When C2H8FN4O4P [Cc, monoclinic] (under uniaxial strain of -1.6% in the [001] direction) is calculated with PET-OMat-S+D3(BJ) (machine-learned potential), the average volume per atom is 9.3 A^3/atom. In the lab, unstrained C2H8FN4O4P (Cc) shows a volume of 9.40 Å³/atom (120 K, diffraction).

When WAlO4 [Immm, orthorhombic] (at 20 GPa) is calculated with DFT (PBEsol) (remark: doubtful: the cells may differ in a second way, such as a distortion that only some of them made, so their differences needn't come from the stated change), the average volume per atom is 9.4 A^3/atom. Measurements on WAlO4 (C2/m) at ambient pressure find a volume of 9.78 Å³/atom (diffraction).

When beta1-Cu3Al [Fm-3m, cubic] (under uniaxial strain of -0.5% in the [111] direction) is calculated with DFT (PBEsol), the average volume per atom is 12.1 A^3/atom.

We ran DFT (r2SCAN) on PdSn3 [Cmce, orthorhombic] (under biaxial strain of +1% in the (100) plane) and found that its average volume per atom is 23.3 A^3/atom. Experimentally, unstrained PdSn3 (Cmce) has a volume of 22.45 Å³/atom (diffraction).

We ran HISS+SOC on Ru2AgNiAl4 [P4mm, tetragonal] and found that its average volume per atom is 13.5 A^3/atom.

When Cr4AlN3 [P6_3/mmc, hexagonal] is calculated with DFT (r2SCAN), the average volume per atom is 10.5 A^3/atom.

We ran hybrid DFT (HSE06) on Ba2AgPd3Zn4 [C222, orthorhombic] and found that its average volume per atom is 22.2 A^3/atom.

We ran MACE-MPA-0 (machine-learned potential) on Ag2NiSiTe4 [I-42m, tetragonal] and found that its average volume per atom is 28.8 A^3/atom.

We ran DFT (PBEsol) on TaV2C2 [P63/mmc] and found that its average volume per atom is 11.4 A^3/atom.

When TiRu2MoN4 [P-3m1, trigonal] (at 3 GPa) is calculated with DFT (PBEsol), the average volume per atom is 9.6 A^3/atom.

We ran DFT (PBEsol) on Ga2S3 [I4_1md, tetragonal] (under uniaxial strain of +1% in the [001] direction) and found that its average volume per atom is 24.5 A^3/atom. Measurements on unstrained Ga2S3 (Cc) find a volume of 21.34 Å³/atom (294 K, diffraction).

We ran DFT (PBEsol) on AlB3As4 [R3m] and found that its average volume per atom is 15.7 A^3/atom.